Calculated properties

PBE+D4 run on S (P3121, #152), biaxially strained by +1.6% in the (11-20) plane finished: volume = 23.2 Å³/atom [experiment: unstrained S (Fddd): volume 25.52 Å³/atom (diffraction)]
Tersoff (force field) run on wurtzite GaN (P63mc), +1% uniaxial strain along [11-20] (remark: without LO-TO splitting) finished: highest zone-center phonon = 784 cm-1 [experiment: unstrained GaN (P63mc): highest zone-centre phonon 692 cm⁻¹ (300 K, inelastic x-ray scattering)]
PET-OMat-S (machine-learned potential) run on GdScSb4 (Amm2) (remark: without LO-TO splitting) finished: highest zone-center phonon = 161 cm-1
GGA-PBE run on ZrSc3N4 (Pm-3m, #221) finished: density of states within about 0.2 eV of the Fermi level = 0.144 states/eV per atom
r2SCAN+rVV10 run on ZrNBr, two-dimensional crystal, biaxial in-plane strain ε = +1% finished: electron affinity = 4.55 eV
r²SCAN run on Au5Pd3Sn8 (P-3m1), +1.5% biaxial strain in the (0001) plane finished: volume = 22.1 Å³/atom
MACE-MPA-0 (machine-learned potential) run on Sn2CSiO8 (Cmmm, #65) finished: formation energy = -1.46 eV/atom
WC run on K2AgGaCl6 (Fm-3m, #225) finished: calculated smallest direct gap = 0.610 eV
CHGNet 0.3.0 (machine-learned potential) run on YFeCu (Imma), -2% biaxial strain in the (001) plane finished: energy relative to the unstrained cell = 3.220 meV/atom, mean in-plane stress, positive in tension = -1.601 GPa
PBE+D3(BJ) run on CdTeMoO6 (P-421m, #113), biaxially strained by +2% in the (001) plane finished: volume = 14.5 Å³/atom [experiment: unstrained CdTeMoO6 (P-421m): volume 14.07 Å³/atom (293 K, diffraction)]
GGA-PBE run on Al3PAs2 (P3m1, #156) finished: formation energy = -0.53 eV/atom
GGA-PBEsol run on Hg2H (P-3m1, #164), same cell size and shape as Ag2H finished: density of states within about 0.2 eV of the Fermi level = 0.289 states/eV per atom, mean Fermi velocity = 11.76 10⁵ m/s
PBE+U run on Gd2Ni3In9 (Cmcm, #63) finished: volume = 21.2 Å³/atom
r2SCAN+rVV10 run on MgZnSi2N4 (Pc), at 10 GPa finished: electron effective mass = 0.37 m_e
GGA-PBEsol run on TiSiTe, two-dimensional crystal (remark: without LO-TO splitting) finished: highest zone-center phonon = 365 cm-1
r²SCAN run on ordered Sn0.3Si0.7 (R3m, #160), biaxially strained by -1% in the (0001) plane (remark: doubtful: so small a gap may close between the k-points) finished: calculated band gap = 0.02 eV
PBE+D3(BJ) run on Ga2AlN3 (Cm, #8), +3% uniaxial deformation along [100], cell otherwise fixed finished: calculated band gap = 2.35 eV [experiment: Ga2AlN3 (alloy, P63mc): band gap 4.09 eV (film, photoluminescence peak)]
HSE run on AgCuO (Cmme, #67) (remark: doubtful: the step to a band edge, which was taken from another method's bands, may not hold here) finished: calculated band gap = 1.52 eV
GGA-PBEsol run on GaTe, two-dimensional crystal, biaxial in-plane strain ε = +2% finished: electron affinity = 3.89 eV
GFN1-xTB (tight binding) run on ordered AlP0.2As0.8 (R3m, #160) finished: volume = 21.6 Å³/atom
PET-MAD-S 1.6 (machine-learned potential) run on ScAl3O6 (P-3m1, #164), 12 GPa finished: volume = 9.2 Å³/atom
PET-OMat-S (machine-learned potential) run on SmLaRh2Pt2 (Imm2) finished: volume = 19.3 Å³/atom
SCAN run on RuCo2NiSi8 (R3m, #160) (remark: doubtful: it includes the strain energy of another functional's geometry) finished: formation energy = -0.38 eV/atom
GGA-PBE run on WPt (Pmma, #51) finished: volume = 15.5 Å³/atom
GW (G0W0 from PBE) run on O3-NaCoO2 (R-3m) finished: calculated smallest direct gap = 1.960 eV
SevenNet-l3i5 (machine-learned potential) run on Hf2Ta3WC6 (C2, #5), +2% uniaxial deformation along [100], cell otherwise fixed finished: energy relative to the unstrained cell = 6.556 meV/atom, uniaxial stress, positive in tension = 8.947 GPa
GGA-PBEsol run on Pb2ZrTiO6 (R3m) (remark: without LO-TO splitting) finished: highest zone-center phonon = 796 cm-1
GGA-PBEsol run on PbZnSe2 (R-3m, #166) finished: volume = 23.0 Å³/atom
r²SCAN run on cubic Laves phase LaAl2 (Fd-3m, #227) finished: bulk modulus = 71 GPa [experiment: bulk modulus 69 GPa]
vdW-DF-C09 run on Hf3SnS8, two-dimensional crystal finished: work function = 6.40 eV
revPBE run on BiIn3Se2Te4 (Imm2) finished: formation energy = -0.19 eV/atom
optB88-vdW run on Al2B4N5As (P3m1, #156), same cell size and shape as Al2B4N5P (remark: doubtful: the k-mesh, or the interpolation on it, may be too coarse) finished: density of states within about 0.4 eV of the Fermi level = 0.163 states/eV per atom